A (100)-oriented surface of Hf₃Ge₂ (P4/mbm) (d_slab = 10.6 Å) was studied in rVV10 (remark: doubtful: it includes the strain energy of another functional's geometry), where its surface energy equals 2.22 J/m².
Within MACE-MPA-0 (machine-learned potential), karrooite (magnesium dititanate) is found to have a volume of 11.7 Å³ per atom. In the lab, it shows a volume of 11.37 Å³/atom (diffraction).
Within rSCAN, AgAuPdSn (Pmn21) (remark: doubtful: it includes the strain energy of another functional's geometry) is found to have a formation energy of -0.18 eV per atom.
Within LDA, the (101) surface of Bi2O2Se (I4/mmm) (7.5 Å film) is found to have an electron affinity of 3.28 eV.
Within SCAN, a (11-20)-oriented surface of In₃Ga₂As₃Sb₂ (R3m) (d_slab = 8.8 Å) is found to have an ionization potential of 4.95 eV.
Within PBE+D3(BJ), a freestanding sheet of ordered InTe₀.₅Se₀.₅ (R3m) (3 monolayers) is found to have a mean distance to the nearest neighbour of 2.755 Å, a height between the outermost atoms of 22.42 Å and a mean spacing of the layers of 8.472 Å.
Within WC, a (110) surface slab of FeCo (approximately 10 Å thick) is found to have a theoretical band gap of 0.00 eV.
The point defect Zn_Ir (next to 2 Ir, 2 Ni and 6 Si) in Ir₂PtNiSi₄ (Pm) (1/8 substitution) was studied in PBEsol, where its substitution energy equals 2.05 eV.
The point defect Mn_Fe in V₆FeNi (Pm-3) (1/4 substitution) was studied in revTPSS, where its density of states within about 0.4 eV of the Fermi level equals 1.004 states/eV per atom.
The neutral point defect Csᵢ in hexagonal caesium magnesium chloride (30-atom cell, μ_i = μ_i(pure element)) was studied in PBE, where its formation energy equals 2.53 eV.
Within SCAN, Mg₁₆ScAl₁₂ (I-43m) (remark: doubtful: it includes the strain energy of another functional's geometry) is found to have a formation energy of -0.08 eV per atom.
The (001) surface of beta-tin Si (I41/amd) (8.6 Å film) was studied in LDA, where its work function equals 4.88 eV. In the lab, Si (Fd-3m) shows a work function of 4.8 eV (single crystal, (001) face, clean 2x1 reconstructed surface, doping below 1e18 cm-3, photoemission yield spectroscopy).